Calculated properties

* CrFe2B2 (P4/mbm, No. 127): DFT-PBE cell volume per atom 9 Å3/atom
* BaSiF6 (R-3m, No. 166): DFT-PBE cell volume per atom 14 Å3/atom; vs expt.: volume 13.08 Å³/atom (diffraction)
* B8 BeSe: DFT-r2SCAN cell volume per atom 15 Å3/atom
* BaBiO2Cl (P4/mmm, No. 123): r²SCAN+rVV10 cell volume per atom 21 Å3/atom